Simulation summary

Crystal  Space group  System  Theory  Theoretical band gap [eV]  observed
BaPt2S3  P4_12_12, No. 92  biaxial ε∥ = -1.6%, (001) plane  PBE  1.0  -
Ge4N4OS  Cm, No. 8  -  HSE06  3.7  -
ordered ScIn0.5Ga0.5O3  R3, No. 146  (0001) in-plane biaxial strain of -2.25%, no out-of-plane cell relaxation  GLLB-SC  6.9  -
Hf2ZrS3Se3  -  sheet, +1% uniaxial strain along a shortest lattice vector  HSE06@PBE  1.6  -
Bi3Ga2In  P3m1, No. 156  biaxial ε∥ = -0.8%, (0001) plane  r2SCAN  0.0  -
lead monosulfide (PbS)  -  two-dimensional crystal  GLLB-SC  3.0  -
MoSe4Sn  -  two-dimensional crystal, uniaxial strain εyy = +1.6%, y in-plane and ⊥ shortest lattice vector  PBE  0.0  -
Nb2NiO8Sn  C2/m, No. 12  -  LDA  1.1  -
Pb4S4SnTe  R3m, No. 160  ε_[010] = +4.5%, uniaxial  PBE  0.0  -
ordered BeZnS1.5Se0.5  P3m1, No. 156  -  PBEsol  2.9  -
rock-salt SrTe  Fm-3m  -  PBE  1.8  smallest direct gap 3.6 eV (optical spectroscopy)
CoGeNi3Si3  Pm, No. 6  biaxial ε∥ = +1%, (010) plane  r2SCAN  0.0  -